DFT results

HSE06 predicts that In5N2AsSb2(010) surface (#8) (thickness t = 8.0 Å) has a calculated band gap of 0.97 eV.
HSE06 gives Pt3Ni(11-20) surface (#166) (thickness t = 6.8 Å) a calculated band gap of 0.00 eV.
HSE12s gives Mg3Rh2Zn4 (#12) a calculated band gap of 0.00 eV.
PBEsol predicts that Sc3GaO(10-10) surface (#194) (thickness t = 15.8 Å) has a calculated band gap of 0.00 eV.
mBEEF predicts that Ta2Co3 (#43) has a calculated band gap of 0.00 eV.
PBEsol+DMFT gives the (010) surface of Sr2FeTaO6 (P21/c) (11.2 Å film) (remark: not the ground state) a calculated band gap of 3.11 eV. Measurements on Sr2FeTaO6 (alloy, Pnma) find a band gap of 2.08 eV (nanostructure, diffuse reflectance).
HSEsol gives the (010) surface of InAlBP3 (Imm2) (3.7 Å film) a calculated band gap of 1.68 eV.
HSE06 predicts that Ga2GeS (#122) has a calculated band gap of 1.58 eV.
r²SCAN gives Cs4Ca2Cl4IBr3 (#38) a calculated band gap of 5.07 eV.
HSE06 gives Co2PtNi8 (#12) a calculated band gap of 0.00 eV.
optPBE-vdW gives a (001)-oriented film of SrCuSn2 (thickness ~9 Å, Al replacing the outermost Sn atoms) a calculated band gap of 0.00 eV.
HSE06 predicts that Co5Te6(10-11) surface (#148) (thickness t = 10.8 Å) has a calculated band gap of 0.00 eV.
HSE06 gives MgHg2ZnS4 (#160) a calculated band gap of 1.55 eV.
HSE06 predicts that In2AlSb3(001) surface (#59) (thickness t = 10.5 Å) has a calculated band gap of 0.00 eV.
HSE06 predicts that a (110)-oriented film of VWFe2 (thickness ~8 Å, Ru replacing the outermost Fe atoms) has a calculated band gap of 0.00 eV.
r2SCAN+SOC predicts that ZrTi5C6(010) surface (#12) (thickness t = 9.3 Å) has a calculated band gap of 0.00 eV.
r²SCAN gives AuCu4(110) surface (#87) (thickness t = 12.4 Å) a calculated band gap of 0.00 eV.
PBEsol gives La3AuGa2(110) surface (#123) (thickness t = 7.9 Å) a calculated band gap of 0.00 eV.
HSE06 gives Nb2CN(110) surface (#36) (thickness t = 4.1 Å) a calculated band gap of 0.00 eV.
HSE06 gives GaSiO3 (#162) a calculated band gap of 5.22 eV.
HSE06 gives MnAu5Cu6(001) surface (#71) (thickness t = 5.9 Å) a calculated band gap of 0.00 eV.
optB88-vdW gives Zr3TiRh4 (P4/mmm) a calculated band gap of 0.00 eV.
TASK gives Sc3InN4(010) surface (#59) (thickness t = 11.3 Å) a calculated band gap of 1.49 eV.
HISS predicts that a 2D sheet of ScSeCl (#59) (1 ML) has a calculated band gap of 2.84 eV.